Q: What does PET-OMat-S (machine-learned potential) give for trigonal Ta3Ti2Ru7 [P-3m1] (remark: doubtful: the cell and its end members may not have kept one structure)?
A: The energy relative to the composition-weighted average of Ti5Ru7 and Ta5Ru7 in their P-3m1 forms is 15.73 meV atom⁻¹.

Task: estimate the GGA-PBEsol result for a neutral H vacancy in CsRbHOCl [Cm] (30-atom cell, from the pure elements).
Answer: formation energy E_f 3.10 eV

Q: What does mBEEF give for HfTi2TaS2Te5Se [Pm]?
A: The electronic density of states near the Fermi level (within about 0.4 eV) is 0.432 states/eV per atom.

Task: estimate the r²SCAN result for tetragonal TaIr5Al4 [P4/mmm].
Answer: lattice parameter a 2.937 Å and lattice parameter c 16.07 Å

Task: estimate the GGA-PBEsol result for Au substituting for Pt in CoPt3 [Pm-3m] (1 in 24).
Answer: electronic density of states near the Fermi level (within about 0.4 eV) 1.319 states/eV per atom, electron spin polarization in an energy window around EF -45.40 % and highest spin moment of any atom 1.918 μ_B

Q: What does HSE give for monoclinic Cu2AlGaO4 [P2/m]?
A: The cell volume per atom is 10.5 Å3/atom.

Task: estimate the HISS result for a neutral C interstitial defect (C_i) in tetragonal Ca2HfPt4Ga3 [P-4m2] (calculated in a cell of 30 atoms).
Answer: electronic density of states near the Fermi level (within about 0.4 eV) 0.284 states/eV per atom

Q: What does r²SCAN give for Pt substituting for Co (site 1 of 2) in Fe5Co3B8 [Cm] (1 in 6) (remark: doubtful)?
A: The lattice parameter a is 10.96 Å, the b-axis length is 5.919 Å, the lattice parameter c is 4.016 Å, the doped-site bond distance d_avg, averaged over the 7 nearest neighbours is 2.255 Å and the change in cell volume per atom is 3.460 %.

Q: What does LDA give for a neutral F vacancy (5-fold site) in Cs2HgF5 [P4/mmm] (32-atom cell)?
A: The electronic density of states near the Fermi level (within about 0.4 eV) is 0.387 states/eV per atom.

Q: What does r²SCAN give for a neutral Al-on-Mo antisite (Al_Mo) (site 3 of 3) in monoclinic Mo3Co2PtAl2 [Pm] (calculated in a cell of 32 atoms) (remark: doubtful: the cells may be in different spin or electronic states, so their differences needn't come from the stated change)?
A: The electronic density of states near the Fermi level (within about 0.4 eV) is 0.684 states/eV per atom and the net μ_spin per cell is 15.72 μ_B.

Q: What does r²SCAN give for MgAgBi [F-43m]?
A: The cell volume per atom is 24.8 Å3/atom.

Q: What does GGA-PBEsol give for a tetragonal Ti2Mo(001) slab [I4/mmm] (slab thickness = 18.9 Å)?
A: The electronic density of states near the Fermi level (within about 0.2 eV) is 1.615 states/eV per atom.

Task: estimate the r²SCAN result for high-pressure orthorhombic iron tetraphosphide.
Answer: heat of formation -0.33 eV atom⁻¹

Q: What does r2SCAN+rVV10 give for Co incorporated on the Cu sublattice (Co_Cu) in tetragonal BaCu2O2 [I4_1/amd] (1 out of 12)?
A: The net μ_spin per cell is 2 μ_B and the highest spin moment of any atom is 1.799 μ_B.

Q: What does RS-DDH give for trigonal silver hexafluorotitanate (Ag2TiF6) [P-31m]?
A: The calculated largest gap near EF is 5.536 eV and the calculated HOMO-LUMO energy gap ΔEHL is 5.536 eV.

Q: What does LDA give for a tetragonal ScPtIn2(100) slab [I4/mmm] (slab thickness = 6.7 Å)?
A: The electron work function is 4.06 eV.

Task: estimate the SevenNet-0 (machine-learned potential) result for V substituting for Zr in Hf3Zr3NbN8 [R-3m] (1 in 6).
Answer: ΔE_sub 2.05 eV

Task: estimate the HSE result for stannite-type Cu2HgGeS4.
Answer: calculated largest gap near EF 1.183 eV and calculated HOMO-LUMO energy gap ΔEHL 1.183 eV
When Cu2HgGeS4 (high-temperature orthorhombic, Pmn21) is measured, the band gap is 1.6 eV.

Q: What does r²SCAN give for a monoclinic RuCoSi2(001) slab [P2_1] (slab thickness = 9.2 Å) (remark: doubtful: it includes the strain energy of another functional's geometry)?
A: The surface formation energy is 2.12 J m⁻².

Q: What does GGA-PBEsol give for a neutral vacancy on the Al sublattice (V_Al) (site 2 of 4) in monoclinic Ga3Al5As8 [Cm] (32 atoms per supercell, pure elements as reference) (remark: doubtful)?
A: The formation energy E_f is 3.76 eV.

Q: What does GGA-PBEsol give for an orthorhombic SnGe3(010) slab [Imm2] (hydrogen-terminated film, 6.8 Å thick)?
A: The electron work function is 4.38 eV.

Task: estimate the r²SCAN result for Sc incorporated on the Zr sublattice (Sc_Zr) in rhombohedral Hf2ZrC2 [R-3m] (1 out of 7).
Answer: lattice parameter a 3.307 Å, lattice parameter c 24.08 Å, doped-site bond distance d_avg, averaged over the 6 nearest neighbours 2.395 Å and change in cell volume per atom 0.076 %

Task: estimate the r²SCAN result for La2AuCu2 [P4/mbm].
Answer: lattice parameter a 7.592 Å and lattice parameter c 3.953 Å

Task: estimate the HSE result for the (010) surface of Ag2GeS3 [Cc] (6.0 Å film).
Answer: calculated energy gap 2.22 eV
In experiments on bulk Ag2GeS3 (Cmc21), the band gap is 2.04 eV (powder, UV-vis diffuse reflectance).

Task: estimate the HSE result for a cubic CoNiAs(110) slab [F-43m] (slab thickness = 3.8 Å).
Answer: calculated energy gap 0.00 eV

Q: What does GGA-PBEsol give for Cr incorporated on the vanadium sublattice (Cr_V) in A15 V3Co (1 out of 24)?
A: The electronic density of states near the Fermi level (within about 0.4 eV) is 1.079 states/eV per atom.

Q: What does r2SCAN+D3(BJ)-ATM give for Sb incorporated on the S sublattice (Sb_S) in β-gallium(II) sulfide [P6_3/mmc] (1 out of 16) (remark: doubtful)?
A: The net μ_spin per cell is 0.403 μ_B and the highest spin moment of any atom is 0.117 μ_B.

Task: estimate the r²SCAN result for a tetragonal Ni4CuAl3(110) slab [P4/mmm] (slab thickness = 10.2 Å).
Answer: mean nearest-neighbour (NN) spacing 2.411 Å, z_max − z_min of the slab's atomic positions 8.289 Å and shortest interatomic distance 2.332 Å

Q: What does r²SCAN give for an orthorhombic Pb4SnS4Se(010) slab [Imm2] (slab thickness = 11.8 Å)?
A: The calculated Eg (direct) is 1.470 eV.

Q: What does HISS give for the (10-10) surface of Cs3F2Cl [P-3m1] (11.4 Å film)?
A: The calculated energy gap is 5.93 eV.

Task: estimate the PBEsol+D3(BJ) result for triclinic Ca14Mg4SN11 [P1] (remark: doubtful: the run may have ended in a false, metastable or unconverged electronic or spin state).
Answer: calculated largest gap near EF 1.034 eV and calculated HOMO-LUMO energy gap ΔEHL 0.000 eV

Q: What does LDA give for a tetragonal YMnNiGe2(100) slab [I-4m2] (slab thickness = 8.0 Å)?
A: The magnetic moment is 0.61 μB/atom.